Computed values

| Compound | Space group | Case | Method | Remark | Result | lab value |
|---|---|---|---|---|---|---|
| Hf$_3$Sn | #194 | - | r2SCAN | - | volume per atom 21 Å³/atom | - |
| HfNbMo3 | R3m | - | PBEsol | without LO-TO splitting | top zone-centre optical mode 233 cm-1 | - |
| AgHSe | #39 | - | PET-OMat-S+D3(BJ) (machine-learned potential) | - | bulk modulus K 18 GPa | - |
| wurtzite InN | P63mc | -1.6% uniaxial strain along [11-20] | AM05 | - | volume per atom 16 Å³/atom | unstrained InN (P63mc): volume = 15.39 Å³/atom (diffraction) |
| WPtGe | #129 | - | r2SCAN | doubtful | bare c-axis plasma frequency ω$_p$,c 2.499 eV | - |
| Sc$_3$CuIn$_3$Si$_2$ | #189 | - | r2SCAN | - | formation energy per atom -0.5 eV per atom | - |
| ScGa | P21/m | - | r2SCAN+D3(BJ)-ATM | - | DOS within ~0.4 eV of E$_F$ 0.694 states/eV per atom | - |
| HfZrS$_3$Te | #156 | under biaxial strain of +1.5% in the (0001) plane, other dimensions fixed | rVV10 | without LO-TO splitting | top zone-centre optical mode 303 cm-1 | - |